At the vdW-DF2 level, the lanthanum zirconium cobalt germanide LaZrCo₂Ge₂ (P-3m1) shows a formation energy per atom of -0.6 eV atom⁻¹. According to DFT (PBEsol), As₃N₅ (C2/c) (at 10 GPa) has an electron effective mass of 0.28 m_e. According to DFT (r2SCAN), double perovskite Sr2AlTaO6 (Fm-3m) (+0.5% biaxial strain in the (110) plane) has a median energy of optical transitions of 9.682 eV, a strain energy per atom of 0.612 meV/atom and an avg. in-plane stress (+ = tension) of 1.960 GPa. According to hybrid DFT (HSE06), Mg3Cu4Sn (I4/mmm) has a volume per atom of 16 A^3/atom. According to DFT-LDA, intermetallic TaRuPd₄ (F-43m) (on the lattice of TaRuNi4) has a density of states within about 0.2 eV of the Fermi energy of 0.778 states/eV per atom. According to PET-MAD-S 1.6 (machine-learned potential), the zirconium titanium molybdenum nitride ZrTi₂MoN₄ (R3m) (-1% biaxial strain in the (0001) plane) has a volume per atom of 10 A^3/atom. According to hybrid DFT (HSE06), Mg2LuSbO6 (R3) has an electron effective mass of 0.40 m_e. At the DFT (PBEsol) level, Cs4Rb2SbP (P-6m2) shows a compression modulus of 11 GPa. At the DFT (PBEsol) level, AgCuAl2S4 (I-42m) (+1% biaxial strain in the (001) plane) shows an electron effective mass of 0.21 m_e. According to PET-MAD-S 1.6 (machine-learned potential), B6NP5 (Pmm2) (-1.5% biaxial strain in the (001) plane) has a strain energy per atom of 6.264 meV/atom and an avg. in-plane stress (+ = tension) of -6.395 GPa. At the r²SCAN+rVV10 level, TlSbSe (Cm) shows a theoretical band gap of 0.2 eV. According to hybrid DFT (HSE06), In₄AlAs₃Sb₂ (Imm2) has a formation energy per atom of -0.3 eV atom⁻¹. At the PBEsol+DMFT level, SrCaFeN2 (C2/m) (-0.75% uniaxial strain along [100]) shows a highest long-lived on-site d-electron moment in the paramagnetic (PM) phase of 3.089 μB and a largest instantaneous d-shell magnetic moment of 3.261 μB. At the B1WC level, the mercury magnesium sulfide Hg₃MgS₄ (Amm2) shows a theoretical band gap of 1.1 eV. At the DFT (r2SCAN) level, Ga₂TeS (P4/mmm) (at 3 GPa) shows a (V − V0)/V0 of -4.128 %. At the r²SCAN+D3(BJ) level, ZrTiTe4 (P2/m) (+2.4% biaxial strain in the (100) plane) shows a strain energy per atom of 9.557 meV/atom and an avg. in-plane stress (+ = tension) of 2.147 GPa. According to DD-r²SCANH, cyclohexasulfur (S) has a strong-absorption edge at α = 10 × 10⁴ cm⁻¹ of 4.920 eV, an optical reflectance for 589 nm light of 15.27 %, a n(589 nm) of 2.283, an extinction coefficient at 589 nm of 0.000, a n(193 nm) of 2.564 and an extinction coefficient at 193 nm of 1.427. When S (orthorhombic, Fddd) is measured, the refractive index is 2.04 (at 589 nm). At the DFT (PBEsol) level, YSeS (Cm) shows a directional harmonic mean hole mass ⟨1/mh*⟩⁻¹ of 0.825 m_e, a GH of 26.07 GPa, an aggregate Young's modulus Y (VRH) of 69.48 GPa, a Poisson's ratio (Voigt–Reuss–Hill average) of 0.333 and a longitudinal wave velocity of the polycrystalline aggregate of 4.737 km/s. According to PBEsol+U+D3(BJ), UNCl (P4/nmm) (remark: doubtful: it relaxed to a cell whose proportions differ from the given one's by over 8%) has a volume per atom of 17 A^3/atom. As measured, it has a volume of 17.97 Å³/atom (diffraction). According to AM05, Ag2SbOF5 (Imm2) has an electron effective mass of 0.57 m_e. At the GLLB-SC level, Ga2TaBiO8 (Cmmm) (at 6 GPa) shows a theoretical band gap of 2.0 eV. According to r²SCAN+D3(BJ), C₁₀H₁₀Cl₂CdN₆O₂ (P-1) (at 1 GPa) has a maximum distance from Cd to its first-shell neighbors of 2.594 Å and a (V − V0)/V0 of -4.586 %. At the PBEsol+DMFT level, the barium strontium cobalt oxide Ba₃SrCo₂O₉ (P-3m1) shows a highest long-lived on-site d-electron moment in the paramagnetic (PM) phase of 1.911 μB and a largest instantaneous d-shell magnetic moment of 2.290 μB. At the DFT (PBEsol) level, intermetallic Ti₃Pd₅ (P4/mmm) (-2.4% uniaxial strain along [100]) shows a density of states within about 0.2 eV of the Fermi energy of 0.710 states/eV per atom, a strain energy per atom of 1.239 meV/atom and a uniaxial normal stress (compression negative) of -0.610 GPa. At the revTPSS level, Mg2Y3 (P4/mmm) (at 1.5 GPa) (remark: doubtful) shows a n(193 nm) of 0.918. At the DFT (r2SCAN) level, intermetallic Nb₆MnTl (Pm-3) shows a volume per atom of 18 A^3/atom. At the PET-MAD-S 1.6 (machine-learned potential) level, Zn₂Hg₂SSe₃ (P3m1) (on the lattice of Cd2Hg2SSe3) shows a compression modulus of 31 GPa. According to PBEsol+DMFT, Cu₂MnGeSe₄ (Pmn2₁) has a highest long-lived on-site d-electron moment in the paramagnetic (PM) phase of 4.794 μB and a largest instantaneous d-shell magnetic moment of 4.816 μB. At the DFT-LDA level, CaRhC (P42/mmc) shows a theoretical band gap of 0.0 eV. At the DFT (PBEsol) level, Gd3AlO (P-4m2) (at 6 GPa) shows a lattice parameter a of 4.629 Å, a unit-cell parameter c of 4.632 Å, a mass per unit volume of 8.612 g cm⁻³, a ⟨dNN⟩ of 2.506 Å, a min. Al–1NN distance of 3.270 Å and a maximum distance from Al to its first-shell neighbors of 3.279 Å. According to GFN1-xTB (tight binding), CuAu-ordered InGaP₂ (-2.4% biaxial strain in the (001) plane) has a strain energy per atom of 8.731 meV/atom and an avg. in-plane stress (+ = tension) of -2.474 GPa. According to DFT (r2SCAN), the rubidium sodium barium phosphide RbNaBa₂P₂ (P-4m2) has a second-order elastic constant C13 of 14.61 GPa, a second-order elastic constant C33 of 49.80 GPa, a second-order elastic constant C44 of 5.93 GPa, a Poisson's ratio (Voigt–Reuss–Hill average) of 0.335, a longitudinal wave velocity of the polycrystalline aggregate of 3.421 km/s and a transverse acoustic velocity vT in polycrystalline form of 1.705 km/s.